Calculated properties

[DFT (PBEsol)] YIn4N5 (space group I4/m, tetragonal), under biaxial strain of +1.5% in the (001) plane: direction-averaged hole mass mh (harmonic mean) = 0.543 m_e, elastic strain energy = 5.253 meV/atom, half-trace of the in-plane stress tensor (compression negative) = 4.335 GPa
[DFT (PBE)] CoRuSi2 (space group P4mm), at 6 GPa: mean density of states in a window of roughly ±0.2 eV centred on EF = 0.597 states/eV per atom, mean Fermi speed = 2.791 10⁵ m/s
[DFT (PBEsol)] zinc-blende CdS (space group F-43m), +3% uniaxial strain along [001]: computed electronic band gap = 1.0 eV [measured: unstrained CdS (sphalerite, F-43m): band gap = 2.4 eV]
[DFT-LDA] Mg2SSe (space group P-4m2): minimum optical phonon frequency ω_min at the Γ point (imaginary modes negative) = 96.67 cm⁻¹
[DFT (PBEsol)] matlockite (PbFCl) (space group P4/nmm), at 4 GPa (remark: without LO-TO splitting): maximum zone-center phonon frequency (no LO-TO splitting) = 307 cm⁻¹
[r2SCAN meta-GGA] CrBC (space group P-6m2, hexagonal): mean density of states in a window of roughly ±0.2 eV centred on EF = 0.639 states/eV per atom, mean Fermi speed = 3.579 10⁵ m/s
[LAK] Mg3CdZn2O6 (space group Cm), +2% biaxial strain in the (001) plane: CBM effective mass = 0.29 m_e
[HSE06@PBE] BaSrO2 (space group P4/mmm, tetragonal), external pressure of 6 GPa: computed electronic band gap = 3.5 eV
[PET-OMat-S (machine-learned potential)] CdZn3SO3 (space group Pm, monoclinic): minimum optical phonon frequency ω_min at the Γ point (imaginary modes negative) = 41.21 cm⁻¹
[DFT (PBE)] Ti5CN4 (space group I4/m, tetragonal): a-axis length = 6.742 Å, cell parameter along the c axis = 4.266 Å, crystallographic density Dx = 5.266 g/cc, average nearest-neighbor distance = 2.113 Å
[HSE06@PBE] rock-salt cesium chloride: computed electronic band gap = 6.3 eV [measured: CsCl (Pm-3m): band gap = 8.3 eV]
[DFT-LDA] zinc-blende cadmium telluride, -3% uniaxial strain parallel to [111] (remark: without LO-TO splitting): maximum zone-center phonon frequency (no LO-TO splitting) = 158 cm⁻¹ [measured: unstrained CdTe (F-43m): highest zone-centre phonon = 141 cm⁻¹ (Raman scattering)]
[DFT (PBE)] Sc2GaAlN4 (space group Cm, monoclinic), under biaxial strain of -4.5% in the (001) plane: volume per atom = 10 Å3/atom
[DFT (PBEsol)] Al2Mo (space group Fmmm, orthorhombic): crystallographic density Dx = 5.414 g/cc, average nearest-neighbor distance = 2.657 Å, a-axis length = 3.361 Å, unit-cell edge length b = 4.305 Å, cell parameter along the c axis = 12.71 Å, mean bond length between the Al site and its 8 nearest neighbours = 2.730 Å
[PET-OMAD-S (machine-learned potential)] TiTaRe2 (space group Pmmm), +1% biaxial strain in the (010) plane: elastic strain energy = 3.039 meV/atom, half-trace of the in-plane stress tensor (compression negative) = 3.173 GPa
[PET-OMAD-S (machine-learned potential)] TaW2Mo3N6 (space group P3m1, trigonal), under biaxial strain of -0.75% in the (11-20) plane: volume per atom = 12 Å3/atom
[DFT (PBEsol)] Mg2SnGeO6 (space group R3, rhombohedral): CBM effective mass = 0.32 m_e
[r²SCAN+D4] Al2TeSe (space group P-6m2), +4.5% shear strain between [11-20] and [0001] (remark: doubtful): CBM effective mass = 0.47 m_e
[DFT (PBEsol)] CaAl2ZrO6 (space group Imm2), on the lattice of PbAl2ZrO6: average nearest-neighbor distance = 1.968 Å, mean bond length between the Ca site and its 5 nearest neighbours = 2.389 Å
[PW91] MnFe3B4 (space group Pm, monoclinic): mean density of states in a window of roughly ±0.2 eV centred on EF = 0.610 states/eV per atom, DOS spin polarization near EF = -65.93 %, maximum local spin moment = 1.719 μB
[GFN1-xTB (tight binding)] In4PAs3 (space group Amm2, orthorhombic): volume per atom = 28 Å3/atom
[DFT (PBE)] Mg2CdZnS4 (space group Cm, monoclinic): CBM effective mass = 0.21 m_e
[DFT (PBE)] SnPSe3 (space group P2_1/c, monoclinic), -1% uniaxial strain parallel to [100]: volume per atom = 27 Å3/atom [measured: unstrained SnPSe3 (P21/c): volume = 25.23 Å³/atom (diffraction)]
[mBJ] SnSi2O6 (space group C2, monoclinic), under biaxial strain of +2.4% in the (010) plane: computed Eg^dir = 5.355 eV